Simulation summary

Formula & Space group & System & Method & Remark & Result & lab value \\
\hline
K2ZrI6 & R-3, rhombohedral & (0001) face & r2SCAN+rVV10 & - & χ (semilocal DFT) 3.99 eV; ionisation potential from a semi-local functional 6.04 eV & - \\
GaSBr7 & Pc, monoclinic & - & r2SCAN & - & D_calc 3.51 g/cm^3; energy relative to competing phases -25 meV per atom; atomisation energy per atom 2.14 eV/atom & - \\
CdZn2Se3 & Cc & - & DD-r2SCANH with spin-orbit coupling & - & theoretical bandgap 2.33 eV & - \\
Sc3Cu4Ge4 & Immm & - & r2SCAN+rVV10 & - & bulk modulus 122 GPa & - \\
ordered Hf0.2Zr0.8C & I4/mmm, tetragonal & interstitial F atom & r2SCAN & - & change in total magnetic moment of the cell on adding one F atom 0.00 μB & - \\
gamma-TiAl & - & (101) face, slab: large & RPBE & - & E_ad of Cl using RPBE -1.98 eV; RPBE adsorption energy of OH -1.70 eV; RPBE adsorption energy of Cl relative to that of OH -0.281 eV & - \\
HfZr2Ge2 & P4/mbm, tetragonal & (111) face & r2SCAN+rVV10 & - & E_surf 2.16 J/m2 & - \\
C54 TiGe2 & - & (001) face & r2SCAN & - & work function φ 4.17 eV & - \\
Ga4SnSb2Se & I-42m, tetragonal & - & r2SCAN+rVV10, averaged at 300 K & - & mean hole effective mass m_h* 0.33 m₀ & - \\
BiZr2O2 & P-3m1, trigonal & - & r2SCAN+rVV10 & - & D_calc 8.39 g/cm^3; energy relative to competing phases 241 meV per atom; atomisation energy per atom 6.29 eV/atom; DOS at E_F 0.37 per eV per atom & - \\
Pt2S3 & R-3m, rhombohedral & (0001) face & RPBE & on (0001), next to S & dissociative adsorption barrier of gas-phase CO2 (RPBE) 4.024 eV; RPBE energy of the CO2 dissociation transition state relative to the gas-phase molecule and clean surface 4.02 eV & - \\
Bi3SbTe6 & P21/m, monoclinic & - & HSE06+D3 & - & theoretical bandgap 0.95 eV & - \\
Zn7Be8IrS16 & P1, triclinic & - & r2SCANh & - & theoretical bandgap 1.61 eV & - \\
Li3Ba2TaN4 & C2/c, monoclinic & - & r2SCAN & - & net spin moment 0.00 μB per atom & - \\
ordered Mg0.2Hg0.8Te & I-4m2, tetragonal & - & HSE06 & - & theoretical E_g^dir 0.44 eV; theoretical band gap with SOC 0.15 eV & - \\
Ba2CdSe3 & Pnma & - & PBEsol & - & atomic volume 30.2 Å3/atom & volume = 30.79 Å³/atom (diffraction) \\
CoHg8As7P8 & P1, triclinic & - & HSE06 & - & theoretical bandgap 0.30 eV & - \\
WTc2Si & Fm-3m, cubic & - & r2SCAN & - & ΔH_f -0.32 eV/atom & - \\
Fe7Ni & Im-3m, cubic & (211) face & r2SCAN & - & E_surf 2.64 J/m2 & - \\
alpha-quartz-type GaAsO4 & P3121, trigonal & neutral vacancy on the O sublattice & r2SCAN & - & net magnetic moment of the vacancy supercell relative to the pristine supercell 0.00 μB & - \\
Cr2TeO6 & P42/mnm, tetragonal & - & HSE06 & - & theoretical bandgap 3.46 eV & - \\
Ba4Zr3O10 & I4/mmm, tetragonal & (001) face & G₀W₀@r2SCAN, with the vacuum from r2SCAN & - & E_vac − E_CBM (G0W0, most stable face) -0.07 eV; IP (G0W0, most stable surface) 5.15 eV & - \\
Li6TlSn & R-3m, rhombohedral & - & r2SCAN+rVV10 & 34% if the elements aren't told apart & area fraction of the dominant facet family in the Wulff shape 26 % & - \\
AgAlSnS4 & P4122 & - & r2SCAN & - & bulk modulus 79 GPa & - \\
Zr3Mo8SiO32 & C2, monoclinic & - & r2SCANh & - & theoretical band gap with SOC 3.80 eV; D_calc 4.69 g/cm^3; energy relative to competing phases 84 meV per atom & - \\
MoZn16Sn15Sb16As16 & P1, triclinic & - & r2SCAN+rVV10 & the magnetic order is undecided & net spin moment 0.03 μB per atom & - \\
beta-Al2TiO5 & Cmcm & face: (1 1 0) & a search for surface states (r2SCAN) & - & theoretical portion of the bandgap spanned by surface states 0.25 eV; theoretical band gap narrowing due to occupied surface states 0.17 eV; theoretical intrusion of empty surface bands into the bulk gap 0.07 eV & - \\
In2TiO5 & Pnma, orthorhombic & - & r2SCAN & - & mean linear thermal expansion coefficient at 300 K within the full quasi-harmonic approximation (r2SCAN) 6.4 ppm/°C; degree of cancellation of the positive thermal expansivity contribution by negative-γ phonon modes at T = 300 K (r2SCAN meta-GGA) 4 % & - \\
Bi3InS6 & R3m, rhombohedral & - & r2SCAN+rVV10 & - & D_calc 6.16 g/cm^3; energy relative to competing phases 42 meV per atom; atomisation energy per atom 3.35 eV/atom & - \\
Cd2SeS & P3m1 & - & r2SCAN+rVV10 & - & ionisation energy of a hydrogen-like donor 21.7 meV; effective donor Bohr radius a_D 35.9 Å; total (electronic + ionic) dielectric constant ε_0 for screening of a point charge 9.2 & - \\
BaCuSn3 & I4mm, tetragonal & - & r2SCAN & - & net spin moment 0.00 μB per atom & - \\
ThGe2 & Cmmm, orthorhombic & (111) face & r2SCAN+rVV10 & - & work function φ 3.80 eV & - \\